paraelectric antimony sulphoiodide [Pnma, orthorhombic], neutral Sb_S, 24 atoms per supercell
functional: vdW-DF-cx
calculated largest energy gap near the Fermi level: 0.770 eV
calculated electronic gap between occupied and empty levels: 0.000 eV
experiment: undoped SbSI (Pnma): band gap = 1.9 eV (powder, room-temperature diffuse reflectance)

CaZrSi2, (010) film, about 8 Å thick (on the ordered crystal's own axes), with Mg for the outermost Ca
functional: DFT (PBE)
electronic DOS g(EF): 0.831 states/eV per atom

Cs6TeSF2 [Fm-3m]
functional: DFT (PBEsol)
hole effective mass mh* harmonically averaged over directions: 0.900 mₑ

hexagonal tantalum(III) nitride(10-10) slab [P-62m, hexagonal], film thickness 12.0 Å
functional: DFT (PBEsol)
surface energy: 3.00 J/m2

trigonal ordered Mg0.5Zn0.5Te [P3m1, trigonal], neutral V_Te (next to 4 Zn), 32 atoms per supercell, pure elements as reference
functional: DFT (PBE)
formation energy: 2.79 eV

trigonal GaAl2N3 [P3m1, trigonal]
functional: PBE0@PBE
calculated largest energy gap near the Fermi level: 4.969 eV
calculated electronic gap between occupied and empty levels: 4.969 eV
experiment: GaAl2N3 (alloy, P63mc): band gap = 4.87 eV (film, optical transmittance and reflectance)

monoclinic ordered In0.5GaAl0.5O3 [Cm, monoclinic], neutral Li_i, 30 atoms per supercell, pure elements as reference
functional: DFT (PBE)
formation energy: 0.10 eV

orthorhombic Ti2Mo2CN(100) slab [Imm2, orthorhombic], film thickness 6.3 Å
functional: DFT (PBE)
mean nearest-neighbour distance: 2.024 angstrom
slab thickness between the outermost nuclei: 4.547 angstrom
closest atom–atom distance: 1.956 angstrom